Calculated properties

Q: What does optPBE-vdW give for ordered Hf$_{0.5}$Zr$_{0.5}$SiO$_{4}$ (space group I$\bar{4}$) (ε$_{biax}$ = +2.4% in the (001) plane, all other strains zero)?
A: The computed smallest direct gap is 4.171 eV.

Q: What does LMBJ give for H$_{3}$Na$_{2}$Rb (space group Immm) (lattice parameters set to CsNa$_{2}$H$_{3}$ values)?
A: The computed smallest direct gap is 6.083 eV.

Q: What does r2SCAN+SOC give for BiK$_{2}$PbSb (space group Ima2)?
A: The N(E) within ~0.4 eV of E$_{F}$ is 0.407 states/eV per atom.

Q: What does DFT-HSE06 give for AgCu$_{2}$Ir (space group P4/mmm)?
A: The E$_{f}$ is 0.21 eV per atom.

Q: What does MACE-MPA-0 (machine-learned potential) give for FeMnNb$_{4}$Ta$_{4}$ (space group Cmmm) (uniaxial strain ε = +1.6% along [010])?
A: The lowest zone-center optical phonon frequency (negative if imaginary) is 69.00 cm-1.

Task: estimate the DFT-HSE06 result for BPt$_{2}$ (space group P6$_{3}$/mmc).
Answer: atomic volume 12.7 Å3/atom

Q: What does SevenNet-l3i5 (machine-learned potential) give for C$_{3}$Si$_{5}$Sn$_{2}$ (space group Imm2)?
A: The E$_{f}$ is 0.18 eV per atom.

Task: estimate the DFT-PBEsol result for ordered Ba$_{0.75}$Ca$_{0.25}$S (space group Cmmm) (remark: doubtful).
Answer: directionally averaged hole effective mass (harmonic mean) 0.528 mₑ

Q: What does LMBJ give for Y2AlInI8 (space group P-1)?
A: The directionally averaged hole effective mass (harmonic mean) is 0.501 mₑ.

Q: What does MACE-MPA-0 (machine-learned potential) give for CuLa$_{2}$Pt (space group Amm2)?
A: The bulk elastic modulus is 57 GPa.

Task: estimate the DFT-HSE06 result for O$_{3}$PbSr (space group I4/mcm).
Answer: E$_{f}$ -1.67 eV per atom
Experiment gives O3PbSr (Pnma) a formation enthalpy of -949.4 kJ/mol, or -1.968 eV/atom (powder, 298.15 K, isoperibol solution calorimetry in 6M HCl).

Task: estimate the DFT-PBEsol result for AuCu$_{2}$ (space group Immm).
Answer: bulk elastic modulus 170 GPa

Task: estimate the DFT (LDA) result for Au$_{4}$Ba$_{4}$BiSb$_{3}$ (space group P$\bar{4}$3m).
Answer: atomic volume 30.7 Å3/atom

Q: What does DFT-HSE06 give for CaO$_{2}$Sn (space group Pmmn)?
A: The computed smallest direct gap is 1.329 eV.

Task: estimate the DFT-HSE06 result for Ca3MgO (space group Pm-3m) (on the lattice of Ba3MgO).
Answer: computed electronic band gap 0.00 eV

Task: estimate the DFT-HSE06 result for Bi$_{2}$CdCs$_{2}$Sr (space group P$\bar{4}$m2).
Answer: computed electronic band gap 0.66 eV

Q: What does BLYP give for RbSe (space group Immm)?
A: The computed electronic band gap is 1.03 eV.

Q: What does r2SCAN+rVV10 give for Hf2SnS3Te3 (space group P3m1)?
A: The N(E) within ~0.2 eV of E$_{F}$ is 0.206 states/eV per atom.

Q: What does DFT-HSE06 give for MgCd4Se2Te3 (space group R3m)?
A: The atomic volume is 32.4 Å3/atom.

Task: estimate the DFT-r2SCAN result for Ge$_{3}$PbSi$_{3}$Sn (space group Pm) ((001) in-plane biaxial strain of +2%).
Answer: maximum distance from Pb to its first-shell neighbors 2.845 Å and perpendicular strain ε$_{⊥}$ along the (001) normal -0.902 %

Task: estimate the BEEF-vdW result for Ga$_{4}$IrLa$_{2}$Pd (space group Amm2) (remark: doubtful: it relaxed to a cell whose proportions differ from the given one's by over 8%).
Answer: atomic volume 20.7 Å3/atom

Q: What does BEEF-vdW give for ordered Hf$_{1.5}$Ti$_{0.5}$CN (space group P4mm)?
A: The atomic volume is 11.7 Å3/atom.

Task: estimate the r2SCAN-L result for CaLuSeTe (space group R3m).
Answer: N(E) within ~0.2 eV of E$_{F}$ 0.392 states/eV per atom and mean carrier speed at the Fermi energy 5.706 10⁵ m/s

Task: estimate the DFT-PBEsol result for Mo$_{4}$Ti$_{3}$ (space group R$\bar{3}$m).
Answer: lowest zone-center optical phonon frequency (negative if imaginary) 141.5 cm-1, phonon-limited basal-plane resistivity at 300 K 36.28 μΩ·cm, phonon resistivity ρ$_{ph}$ parallel to c at T = 300 K 31.88 μΩ·cm, electron-phonon coupling strength λ 0.868 and 300 K electron mean free path 2.514 nm

Q: What does DFT-HSE06 give for CuO$_{2}$Sc (space group C2/m)?
A: The computed electronic band gap is 3.63 eV.
Measurements on CuO2Sc (phase not stated) find an optical gap of 3.3 eV.

Q: What does DFT-r2SCAN give for ordered InAs$_{0.25}$P$_{0.25}$Sb$_{0.5}$ (space group I$\bar{4}$) (uniaxial strain ε = -1% along [001])?
A: The a is 6.307 Å, the c is 12.38 Å, the density is 5.452 g/cc, the mean distance to the closest neighbouring atom is 2.649 Å, the min. P–1NN distance is 2.580 Å and the maximum distance from P to its first-shell neighbors is 2.580 Å.

Q: What does DFT-PBEsol give for Cd$_{2}$SnTe$_{3}$ (space group Ama2) (remark: without LO-TO splitting)?
A: The highest optical phonon frequency at Γ is 122 cm-1.

Q: What does HSE12s give for Ge$_{3}$LaPt (space group I4mm) (uniaxial strain ε = +1.5% along [001])?
A: The atomic volume is 20.2 Å3/atom.

Q: What does DFT-PBEsol give for In5Ga2As3P4 (space group R3m)?
A: The G$_{H}$ is 32.43 GPa, the E$_{VRH}$ is 83.31 GPa, the elastic constant C$_{11}$ is 112.0 GPa, the elastic constant C$_{12}$ is 42.54 GPa, the elastic constant C$_{13}$ is 36.13 GPa and the elastic constant C$_{33}$ is 126.0 GPa.

Task: estimate the DFT-PBEsol result for Ba2CuAgN (space group P4/mmm).
Answer: elastic constant C$_{33}$ 151.7 GPa, elastic constant C$_{44}$ 19.49 GPa, isotropically averaged Drude plasma energy 3.702 eV, intraband plasma frequency ω$_{p}$ (E ∥ ab) 3.334 eV, intraband plasma energy for polarisation parallel to the c axis 4.344 eV and orientationally averaged ρλ figure of merit 17.08 10⁻¹⁶ Ω m²

Task: estimate the DFT-PBEsol result for B$_{3}$GaN$_{4}$ (space group P3m1).
Answer: directionally averaged hole effective mass (harmonic mean) 0.914 mₑ, G$_{H}$ 233.2 GPa, E$_{VRH}$ 556.8 GPa, elastic constant C$_{11}$ 608.5 GPa and elastic constant C$_{12}$ 138.2 GPa

Task: estimate the PET-OMat-S (machine-learned potential) result for Ag$_{2}$GaGeSr (space group Imm2).
Answer: bulk elastic modulus 53 GPa